1. SrAgGe₃ in I4mm: PBEsol density 6.413 g/cm3, average nearest-neighbor distance 2.742 Å, unit-cell parameter a 4.530 Å, cell length c 10.43 Å, mean distance between the silver site and the 5 closest atoms 2.597 Å
2. PtAuBi₂ in P-3m1: r²SCAN formation energy -0.17 eV/atom
3. Co₂AgCu₂In in P-6m2: AM05 total magnetic moment per atom 0.51 μB/atom
4. Cs4Au2AsP in Amm2, -2.4% uniaxial strain along [100], other dimensions held: TASK CBM effective mass 0.41 mₑ
5. CoWSb₂ in P6₃/mmc: SOGGA11 mean atomic volume 19.1 Å³/atom
6. germanium-III, +1% (001) biaxial strain, out-of-plane dimension fixed: HSE06 calculated bandgap energy 0.91 eV
7. CrZn in P4/nmm, spins up-up-down-down: PBEsol largest atomic spin magnetic moment 0.000 μ_B, ΔE relative to the FM-initialised state 0.000 meV per Cr atom, near-Fermi-level density of states (DOS, window half-width ≈ 0.4 eV) 0.691 states/eV per atom
8. GeAsS3 in C2/m: GW (G0W0 from PBE) (remark: doubtful) k (589 nm) 0.000
9. BaCaCdAs₂ in Cmc2₁: PET-MAD-S 1.6 (machine-learned potential) formation energy -1.19 eV/atom
10. BaAuAgGe₂ in I-4m2: r²SCAN unit-cell parameter a 4.626 Å, cell length c 10.65 Å, density 8.556 g/cm3, average nearest-neighbor distance 2.810 Å
11. Ba2SrTlO in P4/mmm: PBEsol near-Fermi-level density of states (DOS, window half-width ≈ 0.2 eV) 0.678 states/eV per atom, GH 21.47 GPa, Young's modulus (Voigt–Reuss–Hill average) 54.05 GPa, elastic tensor component C11 61.80 GPa, elastic tensor component C12 15.32 GPa, elastic tensor component C13 30.13 GPa
12. MoZn in I4/mmm, -2% (100) biaxial strain: PBEsol near-Fermi-level density of states (DOS, window half-width ≈ 0.2 eV) 0.386 states/eV per atom, strain-induced change in total energy 13.07 meV per atom, average in-plane stress (σxx + σyy)/2 (tensile > 0) -7.406 GPa
13. CaBi₂TiO₆ in R3: PBEsol mean atomic volume 13.8 Å³/atom
14. Sc5AlGaN7 in R3m: PET-OMat-S (machine-learned potential) GH 130.1 GPa, Young's modulus (Voigt–Reuss–Hill average) 319.5 GPa, elastic tensor component C11 392.6 GPa, elastic tensor component C12 112.5 GPa, elastic tensor component C13 80.17 GPa, elastic tensor component C33 431.3 GPa
15. Cr4Al11 in P-1, at 8 GPa: r²SCAN (remark: doubtful: the cells may differ in a second way, such as a distortion that only some of them made, so their differences needn't come from the stated change) near-Fermi-level density of states (DOS, window half-width ≈ 0.4 eV) 0.390 states/eV per atom, spin polarization near the Fermi level -24.52 %, largest atomic spin magnetic moment 1.116 μ_B
16. La2RhPt3Pb4 in P-4m2: PET-OMAD-S (machine-learned potential) mean atomic volume 23.6 Å³/atom
17. Ca₄Sn₂S₃O₅ in Pm, +0.5% (001) biaxial strain: r²SCAN (remark: doubtful) harmonic mean of the directional hole effective masses 0.872 mₑ
18. ZrTiPd₂Cu₂Al₂ in P-4m2, uniaxial strain ε = +2.25% along [001]: LDA calculated bandgap energy 0.00 eV
19. CrTi₂SiC₄ in P3m1: HSE06 total magnetic moment per atom 0.25 μB/atom
20. CsBiS₂ in R3m: PBEsol total (electronic + ionic) dielectric constant 35.2
21. ZnY2Cu2 in P4/mbm: HSE06 (remark: doubtful) near-Fermi-level density of states (DOS, window half-width ≈ 0.2 eV) 0.668 states/eV per atom
22. Rh₃Zn₂Bi in P-3m1: PET-OMAD-S (machine-learned potential) B0 163 GPa
23. Ba2Zn7Cd in P-4m2: r²SCAN mean atomic volume 22.8 Å³/atom
24. r-BN in R3m, at 6 GPa: non-SCC DFTB+LJ (tight binding) (remark: doubtful) CBM effective mass 0.78 mₑ
25. NpO₂ (neptunium dioxide) in Fm-3m: PBEsol mean atomic volume 12.6 Å³/atom [experiment: volume 13.37 Å³/atom (diffraction)]
26. Nb₂Te₉ in C2/c: HSE06+D3 calculated bandgap energy 0.96 eV
27. InGa₇Se₅S₃ in P3m1, pressure: 1.5 GPa: GLLB-SC harmonic mean of the directional hole effective masses 0.381 mₑ
28. Cu₂NiO₂ in C2/c, up-up-down-down antiferromagnetic order: PBEsol+SOC largest atomic spin magnetic moment 1.279 μ_B, maximum magnitude of the site-projected orbital moment 0.143 μ_B, magnetic energy difference E − E(FM start) 16.94 meV per Ni atom
29. cubic double perovskite ScPb₂TaO₆, pressure: 3 GPa: r²SCAN harmonic mean of the directional hole effective masses 0.490 mₑ
30. NiAg₂Al₃ in P3m1: optPBE-vdW mean atomic volume 15.9 Å³/atom
31. Hf₂Ti₂SnS₁₀ in C2/m: HSE06+D3(BJ) calculated bandgap energy 1.24 eV
32. Mo₅Ru₃Ni₂ in Cm, pressure: 2.5 GPa: BEEF-vdW near-Fermi-level density of states (DOS, window half-width ≈ 0.2 eV) 0.955 states/eV per atom